Simulation summary

r²SCAN+rVV10 run on olivine Er2ZnS4 finished: K0 = 76 GPa
r²SCAN+rVV10 run on cubic antiperovskite Ca3AsN finished: K0 = 68 GPa
r2SCAN run on ScCu3 in I4/mmm finished: K0 = 120 GPa
r²SCAN+rVV10 run on monoclinic ordered In0.5Ga0.5AlO3 in Cm finished: K0 = 175 GPa
r²SCAN+U run on delafossite cuprous ferrite in R-3m finished: K0 = 161 GPa; vs experiment: bulk modulus 156 GPa (3-layer polytype, powder, high-pressure XRD to 10 GPa)
r2SCAN run on trigonal Pb3Zr2TiO9 in P3m1 finished: K0 = 129 GPa
r2SCAN run on delafossite YCuO2 in R-3m finished: K0 = 128 GPa
r²SCAN+rVV10 run on orthorhombic Rb2Sn3O7 in Pnma finished: K0 = 99 GPa
r²SCAN+U run on Mg2MnWO6 in P-1 finished: K0 = 140 GPa
r2SCAN run on MgNb15C8 in Cm, no spin finished: K0 = 212 GPa
r2SCAN run on triclinic Gd3InMo6O24 in P1 finished: K0 = 66 GPa
r²SCAN+rVV10 run on monoclinic Cu2ZnSiSe3S in Cm finished: K0 = 79 GPa
r²SCAN+U run on tetragonal MgTi2O4 in I41/a finished: K0 = 163 GPa
r2SCAN run on Mg2IrSi in P63/mmc finished: K0 = 117 GPa
r²SCAN+rVV10 run on orthorhombic Al5Sb3Te3 in P2221 finished: K0 = 43 GPa
PBEsol run on orthorhombic dicobalt germanide (Co2Ge) in Pnma finished: K0 = 213 GPa
r²SCAN+U+rVV10 run on rhombohedral CuFeO3 in R-3 finished: K0 = 213 GPa
r2SCAN run on tetragonal Ti5Te4 in I4/m finished: K0 = 41 GPa
r2SCAN run on NbVMo2B4 in Amm2 finished: K0 = 300 GPa
r2SCAN run on tetragonal Sr2NiScPO3 in P4/nmm finished: K0 = 103 GPa
r²SCAN+rVV10 run on orthorhombic La3InTe2 in Immm finished: K0 = 54 GPa
r2SCAN run on monoclinic Mg2Mn3O8 in C2/m finished: K0 = 155 GPa
r2SCAN run on ZrTiO4 in P21212 finished: K0 = 208 GPa; vs experiment: ZrTiO4 (columbite-type (alpha-PbO2), disordered cations, Pbcn): bulk modulus 144 GPa (ceramic, 300 K, high-pressure x-ray diffraction)
r²SCAN+rVV10 run on tetragonal K2MgBr4 in I4/mmm finished: K0 = 22 GPa